RuNb2 (I4/mmm), V_{Nb}⁰ center, Ru-rich environment, 27 atoms per supercell; SOGGA (remark: doubtful: it includes the strain energy of another functional's geometry); defect formation energy: 2.32 eV
LiK5SbAs (R3m); BEEF-vdW; volume per atom: 37.1 Å^3/atom
Ag2HgBr4 (I-42m), (101) surface, 5.4 Å film; r²SCAN; mean NN distance: 2.544 angstrom; slab thickness between the outermost nuclei: 4.232 angstrom; min. internuclear distance: 2.501 angstrom
Cr (Pm-3n), Hf_{Cr} center (14-fold site), 1-in-32 replacement; GGA-PBEsol; energy of substitution: 1.36 eV
SnY3Ge3 (Cmcm); r²SCAN; density: 6.187 g/cm^3; mean NN distance: 2.812 angstrom; lattice parameter a: 4.182 angstrom; cell length b: 10.83 angstrom; cell parameter along the c axis: 14.30 angstrom; average distance between Ge and its 8 nearest neighbours: 2.947 angstrom
Zr3HfO8 (C222), V_{O}⁰ center (site 3 of 3), calculated in a cell of 36 atoms; GGA-PBEsol; calculated largest energy gap near the Fermi level: 3.044 eV; calculated electronic gap between occupied and empty levels: 0.845 eV
LiAg3Ru2O6 (C2/m), (010) surface, 13.3 Å film; HSE12 (remark: doubtful: this k-mesh is coarse for a metal); E_vac − EF: 4.84 eV
Ta2Ti3Ru7 (P3m1); GGA-PBEsol; calculated band gap Eg: 0.00 eV
U2SbN2 (I4/mmm), V_{Sb}⁰ center, calculated in a cell of 25 atoms; HSE; total spin moment ms of the cell: 18 Bohr magnetons; highest spin magnetic moment among all atomic sites: 1.469 Bohr magnetons
Nb3TaTi4C8 (C2/m); BEEF-vdW; mean density of states in a window of roughly ±0.4 eV centred on EF: 0.318 states/eV per atom
Mo3VSe7Te (Cm), sheet, 1 layer; HSEsol (remark: doubtful); E_vac − EF: 5.74 eV
Cu4O3 (I41/amd); LDA+U; mean density of states in a window of roughly ±0.4 eV centred on EF: 0.053 states/eV per atom; spin polarization ratio near the Fermi energy: -17.24 %; highest spin magnetic moment among all atomic sites: 0.636 Bohr magnetons; vs experimental value: ordered moment 0.46 μB (for Cu, on Cu²⁺, the only magnetic site, by neutron diffraction, on a natural single crystal)
NaGeP (P63mc), (10-10) surface, 12.5 Å film; BEEF-vdW (remark: doubtful: it includes the strain energy of another functional's geometry); surface energy σ: 0.84 J m⁻²
KBrF6 (R-3m), (11-20) surface, 7.7 Å film; r²SCAN+rVV10; calculated minimum vertical band gap: 4.093 eV
TaTi5 (P-62m), (10-10) surface, 8.7 Å slab; HSE (remark: doubtful: the cells may differ in a second way, such as a distortion that only some of them made, so their differences needn't come from the stated change); mean density of states in a window of roughly ±0.2 eV centred on EF: 1.016 states/eV per atom
PdPtCaGe2 (I-4m2); HSE; mean density of states in a window of roughly ±0.4 eV centred on EF: 0.409 states/eV per atom
TaSrBa2O6 (P21/c), K_{Sr} center, 1-in-4 replacement; MS-B86bl; mean density of states in a window of roughly ±0.4 eV centred on EF: 1.034 states/eV per atom
Al3PdHf2 (P63/mmc), V_{Hf}⁰ center, calculated in a cell of 36 atoms; vdW-DF2; mean density of states in a window of roughly ±0.4 eV centred on EF: 0.753 states/eV per atom
PtPd2NiY4As4 (Pm); LAK (remark: doubtful: it includes the strain energy of another functional's geometry); E_f: -1.16 eV atom⁻¹
VTi2Ge2 (P4/mbm), (100) surface, 9.8 Å slab; r²SCAN; net magnetization: 0.46 μB per atom
BiPd5Mn (P4/mmm), V_{Pd}⁰ center (12-fold site), calculated in a cell of 28 atoms; GGA-PBEsol; mean density of states in a window of roughly ±0.4 eV centred on EF: 0.503 states/eV per atom; spin polarization ratio near the Fermi energy: 19.20 %; total spin moment ms of the cell: 17.75 Bohr magnetons; highest spin magnetic moment among all atomic sites: 3.959 Bohr magnetons
FeNi2Pt4 (Immm); GGA-PBEsol; mean density of states in a window of roughly ±0.4 eV centred on EF: 1.247 states/eV per atom; spin polarization ratio near the Fermi energy: -23.74 %; highest spin magnetic moment among all atomic sites: 2.969 Bohr magnetons; ΔH_mix relative to FeNi6 (Immm) and FePt6 (Immm): -62.07 meV per atom
Pt2MgSi2 (C2/m), (010) surface, 6.8 Å slab; r²SCAN+SOC (remark: doubtful: it includes the strain energy of another functional's geometry); surface energy σ: 2.07 J m⁻²
Rb2Se5 (C2/m), (010) surface, 12.7 Å film; HSE12; calculated minimum vertical band gap: 1.880 eV
KCO2H (Cmcm), (100) surface, 11.7 Å slab; MACE-MPA-0+D3(BJ) (machine-learned potential); surface energy σ: 0.38 J m⁻²
AlGa6Sb7 (Imm2); r²SCAN; lattice parameter a: 4.346 angstrom; cell length b: 30.37 angstrom; cell parameter along the c axis: 6.134 angstrom
Th2NAsO (P3m1); HSE; lattice parameter a: 4.043 angstrom; cell parameter along the c axis: 6.969 angstrom
Ca2Pd (P31m), Ag substituting for Pd (site 2 of 2), 1 in 9; r²SCAN; mean density of states in a window of roughly ±0.4 eV centred on EF: 0.488 states/eV per atom
Zr5NO2 (C2/c), (110) surface, 9.8 Å slab; r²SCAN; mean NN distance: 2.175 angstrom; slab thickness between the outermost nuclei: 8.897 angstrom; min. internuclear distance: 2.070 angstrom
Na3NbSe4 (I-43m); PET-OMAD-S (machine-learned potential); lowest ω_opt(Γ) (< 0 if imaginary): 67.84 cm⁻¹
Sr2Ni6Sn (C2/m); HSE; volume per atom: 16.8 Å^3/atom
ZrS3 (P21/m), Co_{Zr} center, 1-in-8 replacement; LDA (remark: doubtful: the moment doesn't fit the electron count, so bands are partly filled on this k-mesh); total spin moment ms of the cell: 0.886 Bohr magnetons; highest spin magnetic moment among all atomic sites: 0.558 Bohr magnetons